formula  space group  case  functional  remark  result  experiment
WN  P6₃/mmc  -  rSCAN  -  electronic DOS in a window of about ±0.2 eV centered on the Fermi energy 0.393 states/eV per atom; Fermi-surface average of v_F 8.236 10⁵ m/s  -
Li₂ScTaS₄  P2/m  +3% uniaxial strain along [010]  optB88-vdW  -  electronic DOS in a window of about ±0.2 eV centered on the Fermi energy 0.379 states/eV per atom  -
Fe3Ni3Si2  Pmmm  +2% biaxial strain in the (100) plane  LDA  -  electronic DOS in a window of about ±0.2 eV centered on the Fermi energy 0.697 states/eV per atom; spin polarisation near the Fermi level -52.10 %; highest spin moment of any atom 2.154 Bohr magnetons  -
B2 RhFe  Pm-3m  -  GGA-PBEsol  -  electronic DOS in a window of about ±0.2 eV centered on the Fermi energy 1.022 states/eV per atom; Fermi-surface average of v_F 3.032 10⁵ m/s; spin polarisation near the Fermi level -72.95 %; polycrystalline shear modulus in the Voigt-Reuss-Hill approximation 87.65 GPa; Hill Young's modulus E_H 232.8 GPa; c11 294.2 GPa  Young's modulus 170 GPa (measured Young's modulus)
CaY₂CrO₆  R3̄  -  LAK  -  electronic DOS in a window of about ±0.2 eV centered on the Fermi energy 0.521 states/eV per atom; spin polarisation near the Fermi level 100 %; highest spin moment of any atom 2.160 Bohr magnetons  -
Bi₄Sb  I4/mmm  -  GGA-PBE  -  electronic DOS in a window of about ±0.2 eV centered on the Fermi energy 0.654 states/eV per atom  -
beta-LiAl  Fd3̄m  -  GGA-PBEsol  -  electronic DOS in a window of about ±0.2 eV centered on the Fermi energy 0.176 states/eV per atom; Fermi-surface average of v_F 5.779 10⁵ m/s  -
MoSi  P2₁3  -  LDA  -  electronic DOS in a window of about ±0.2 eV centered on the Fermi energy 0.690 states/eV per atom  -
Co₃ZnSi₅  P3m1  -  GGA-PBE  -  electronic DOS in a window of about ±0.2 eV centered on the Fermi energy 0.481 states/eV per atom  -
SiGeO2S2  Cmmm  -  GGA-PBE  -  electronic DOS in a window of about ±0.2 eV centered on the Fermi energy 0.105 states/eV per atom  -
Nb₂TaCN₂  P3m1  -  GGA-PBEsol  -  electronic DOS in a window of about ±0.2 eV centered on the Fermi energy 0.398 states/eV per atom; free-carrier plasma energy averaged over all directions 3.867 eV; Drude ħω_p (ab-plane component) 4.488 eV; c-axis Drude plasma frequency 2.140 eV; bulk resistivity × MFP, directional mean 14.10 10⁻¹⁶ Ω m²; in-plane ρλ product 10.89 10⁻¹⁶ Ω m²  -
fcc Cu  -  -  GGA-PBE  -  electronic DOS in a window of about ±0.2 eV centered on the Fermi energy 0.304 states/eV per atom; Fermi-surface average of v_F 10.91 10⁵ m/s; free-carrier plasma energy averaged over all directions 8.929 eV; bulk resistivity × MFP, directional mean 6.769 10⁻¹⁶ Ω m²  plasma energy 8.76 eV (Drude fit to optical data)
VAsCl  P3m1  +1% biaxial strain in the (0001) plane  PBE+D3(BJ)  -  electronic DOS in a window of about ±0.2 eV centered on the Fermi energy 0.695 states/eV per atom; spin polarisation near the Fermi level -4.78 %; highest spin moment of any atom 0.442 Bohr magnetons; strain energy 1.535 meV atom⁻¹; mean biaxial stress (tension positive) 1.559 GPa  -
φ-AgIn₂  I4/mcm  -0.8% biaxial strain in the (001) plane  LAK  doubtful: the k-mesh, or the interpolation on it, may be too coarse  electronic DOS in a window of about ±0.2 eV centered on the Fermi energy 0.366 states/eV per atom  -
L11 NiCu  -  -0.8% uniaxial strain along [1-100]  LDA  doubtful  electronic DOS in a window of about ±0.2 eV centered on the Fermi energy 0.794 states/eV per atom; uniaxial stress (tension positive) -2.192 GPa  -
TaReS₂Te₂  P6̄m2  -  r2SCAN+D3(BJ)  -  electronic DOS in a window of about ±0.2 eV centered on the Fermi energy 1.008 states/eV per atom  -